DFT results

NbMoN2 in P-6m2, at 5 GPa; GGA-PBEsol; atomic volume 10.1 A^3/atom
CoAuIn2 intermetallic in Cmmm, No. 65, +3% biaxial strain in the (100) plane; GGA-PBE; atomic volume 21.4 A^3/atom
barium bismuth niobium oxide Ba2BiNbO6 in Pmm2, No. 25; SevenNet-0 (machine-learned potential); atomic volume 18.3 A^3/atom
ordered Hf0.5Zr0.5Se2 in P21/m, No. 11; MACE-MPA-0 (machine-learned potential) (remark: doubtful: it relaxed to a cell whose proportions differ from the given one's by over 8%); atomic volume 31.3 A^3/atom
ordered Mg0.75Zn0.25O in Pm-3m, No. 221, +1% biaxial strain in the (001) plane; DFT-LDA; atomic volume 9.5 A^3/atom
bcc Ru, at 4 GPa; GFN1-xTB (tight binding); atomic volume 14.9 A^3/atom; vs lab value: Ru (P63/mmc) at ambient pressure: volume 13.55 Å³/atom (diffraction)
molybdenum arsenide MoAs in I41md, No. 109; PET-MAD-S 1.6 (machine-learned potential); atomic volume 16.2 A^3/atom
In4S3Se3 in R32; r²SCAN; atomic volume 24.0 A^3/atom
rutile SnO2 in P42/mnm; GGA-PBEsol; atomic volume 12.2 A^3/atom; vs lab value: volume 11.91 Å³/atom (diffraction)
CuPt-ordered Al0.5Ga0.5As in R3m, No. 160; GGA-PBE; atomic volume 23.6 A^3/atom
ruthenium niobium oxide RuNbO4 in Cmmm, No. 65; MACE-MPA-0 (machine-learned potential); atomic volume 11.7 A^3/atom
ordered Zr0.5Ti0.5NbN2 in R3m, No. 160, +2% biaxial strain in the (0001) plane; r²SCAN; atomic volume 11.0 A^3/atom